## orthorhombic InGaAlP₃ (Imm2, #44), (010) face, thickness t = 4.0 Å
HSE06@PBE results
computed lowest direct bandgap: 2.478 eV

## trigonal CdSn₂Cl₆ (P3̄1m, #162)
DFT (LDA) results
elastic stiffness coefficient c33: 50.62 GPa
elastic stiffness coefficient c44: 19.30 GPa
VRH Poisson's ratio: 0.414
polycrystalline longitudinal sound velocity: 3.947 km s⁻¹
polycrystalline transverse sound velocity: 1.512 km s⁻¹
θ_D from the mean sound velocity: 172.5 K

## tetragonal SrFe₂As₂ (I4/mmm, #139), (101) face, thickness t = 11.1 Å
DFT-PBEsol results
E_surf: 1.25 J m⁻²

## SnGe (Imm2), (010) surface, 21.5 Å film, hydrogen-capped
DFT-HSE06 results
remark: doubtful: the step to a band edge, which was taken from another method's bands, may not hold here
work function: 4.51 eV

## MoSi2-type CuZr₂, (001) face, thickness t = 5.5 Å
DFT-PBEsol results
E_surf: 2.22 J m⁻²

## MnP-type NiSi, (001) face, thickness t = 11.0 Å
revPBE results
work function: 4.17 eV
experiment: NiSi (Pnma): work function = 4.7 eV

## tetragonal BaCaF₂Cl₂ (P4mm, #99), O atom occupying a F lattice site, 1 out of 8
DFT (LDA) results
substitution energy: 3.90 eV

## strontianite (SrCO3) (Pnma)
PBE+D3 results
V/N: 13.4 Å^3/atom
experiment: volume = 12.95 Å³/atom (diffraction)

## TaNb2Si6 (C222)
DFT-PBE results
volumetric mass density: 6.720 g/cm^3
average nearest-neighbor distance ⟨d_NN⟩: 2.585 Å
lattice parameter along the a axis: 4.810 Å
b-axis length: 8.327 Å
length of lattice vector c: 6.604 Å
average bond length from Ta to its 10 closest atoms: 2.716 Å

## rhombohedral ordered In₀.₅Al₀.₅Sb (R3m, #160), Sn atom occupying a Sb lattice site (next to 3 Al and 1 In), 1 out of 14
PBE+D3 results
remark: doubtful: it includes the strain energy of another functional's geometry
substitution energy: 0.86 eV

## monoclinic WMoP₃As (Cm, #8), neutral missing As atom, 36-atom host supercell, chemical potentials taken from the elemental phases
PET-OMat-S (machine-learned potential) results
formation enthalpy: 1.25 eV

## tetragonal Sc₂InN₃ (I4/mmm, #139), neutral missing In atom, 30 atoms/cell
mBJ results
total spin magnetic moment of the cell: 3 Bohr magnetons
maximum local spin moment: 0.405 Bohr magnetons